At the DFT-PBE level, Cu5Pt in C2/m shows a volume per atom of 12.7 A^3/atom. At the EAM (force field) level, L10 PtCo in P4/mmm shows a volume per atom of 12.9 A^3/atom. Experiment gives it a volume of 13.34 Å³/atom (diffraction). At the GFN1-xTB (tight binding) level, SnSi2Ge3 in C2 shows a volume per atom of 24.6 A^3/atom. According to SevenNet-0 (machine-learned potential), NbTaSc2O8 in C2 has a volume per atom of 11.4 A^3/atom. At the PET-MAD-S 1.6 (machine-learned potential) level, LaTiSi2 in Pmn21 shows a volume per atom of 19.5 A^3/atom. At the DFT-PBEsol level, zinc-blende SiGe in F-43m shows a volume per atom of 21.2 A^3/atom. According to PET-OMat-S (machine-learned potential), AlWCN in P3m1 has a volume per atom of 11.9 A^3/atom. According to DFT-PBEsol, Si has a volume per atom of 20.1 A^3/atom. Experimentally, Si (Fd-3m) has a volume of 20.02 Å³/atom (diffraction). According to PET-OMAD-S+D3(BJ) (machine-learned potential), Li3Sb in Immm has a volume per atom of 15.7 A^3/atom. As measured, Li3Sb (Fm-3m) has a volume of 17.75 Å³/atom (diffraction). According to DFT-r2SCAN, Cd4Zn2Te3S3 in C2 has a volume per atom of 27.8 A^3/atom. According to vdW-DF-cx, NiIrMo6 in Pm-3 has a volume per atom of 14.8 A^3/atom. At the PBE+D3 level, Janus SnSSe in P3m1 shows a volume per atom of 24.9 A^3/atom. At the rigid-ion Morse (force field) level, Zn3MgO4 in R-3m shows a volume per atom of 9.2 A^3/atom. At the DFT (LDA) level, Nb3TaLi2Na2O12 in R3 shows a volume per atom of 10.9 A^3/atom. According to MACE-MPA-0 (machine-learned potential), Mg3TeSe2 in Cmc2_1 has a volume per atom of 29.3 A^3/atom. At the DFT-PBE level, Al2CuIr in Cmme shows a volume per atom of 13.6 A^3/atom.